Calculated properties

1. MnSnAl [P4₂/mmc], in the MnGaAl lattice: DFT-PBEsol magnetic moment 0.42 μB per atom
2. Mg₂Co₃Ga [R3̄m], (0001) plane strained biaxially by +2%: DFT-r2SCAN magnetic moment 0.71 μB per atom
3. GdNi₄Sn [Cmmm]: DFT-r2SCAN magnetic moment 1.17 μB per atom
4. TiMnGa2 [P4/mmm]: DFT-r2SCAN magnetic moment 0.81 μB per atom
5. IrNi₅ [Cmmm], (010) plane strained biaxially by -0.75%: BEEF-vdW magnetic moment 0.62 μB per atom
6. Hf₄CoAg [P4/mmm]: WC magnetic moment 0.09 μB per atom
7. HfCo₂Cu [P4/mmm]: TPSS magnetic moment 0.19 μB per atom
8. VInF₃ [Pm3̄m], -3% (111) biaxial strain, out-of-plane dimension fixed: DFT-r2SCAN magnetic moment 0.00 μB per atom
9. LiTiTe₂ [P3̄m1], in the LiScTe₂ lattice: DFT-r2SCAN magnetic moment 0.25 μB per atom
10. Mn₂FeSn [F4̄3m]: TM magnetic moment 1.93 μB per atom; vs experimental value: Mn2FeSn (alloy, P63/mmc): saturation moment per atom = 1.045 μB (5 K, neutron powder diffraction)
11. α-MoCl₃ [C2/m]: vdW-DF-cx magnetic moment 0.00 μB per atom
12. Cr₂GaC [C2/m]: DFT-PBEsol magnetic moment 0.38 μB per atom
13. Fe₃PdP [Pm3̄m]: rVV10 magnetic moment 1.47 μB per atom
14. Sr₆AlFeO₂ [Fm3̄m], under uniaxial strain of -0.5% in the [111] direction: BEEF-vdW magnetic moment 0.10 μB per atom
15. Hf₂TiSb [P4/mmm]: DFT-r2SCAN magnetic moment 0.37 μB per atom
16. HfV2S3Se3 [P3m1]: PBEsol+SOC magnetic moment 0.23 μB per atom
17. Co₄CuAgAl₂ [Cmmm], +4.5% (001) biaxial strain, out-of-plane dimension fixed: DFT-r2SCAN magnetic moment 0.80 μB per atom
18. V₂TiO₅ [Cmcm], in the Al₂TiO₅ lattice: DFT-HSE06 magnetic moment 0.50 μB per atom
19. LuNiF₆ [R3̄]: DFT-r2SCAN (remark: doubtful: the cell isn't fully relaxed) magnetic moment 0.38 μB per atom
20. Mn₂CoAl [F4̄3m], applied [110]–[001] shear of +4.5%: r²SCAN+rVV10 (remark: doubtful: the run may have ended in a false, metastable or unconverged electronic or spin state) magnetic moment 2.00 μB per atom; vs experimental value: unstrained Mn2CoAl (F-43m): saturation moment per atom = 0.5 μB (polycrystal, 5 K, SQUID magnetometry)
21. CuCrO₂ [Cmcm], under uniaxial strain of +3% in the [100] direction: DFT (LDA) magnetic moment 0.00 μB per atom
22. Ni2Si [Fm-3m], on the lattice of Ir2Si: LAK magnetic moment 0.14 μB per atom
23. Na₂RuBr₆ [R3̄]: HISS magnetic moment 0.22 μB per atom
24. L10 CoPt [P4/mmm], under uniaxial strain of -2.4% in the [110] direction: BEEF-vdW magnetic moment 1.14 μB per atom; vs experimental value: unstrained CoPt (P4/mmm): net moment = 1.2 μB/atom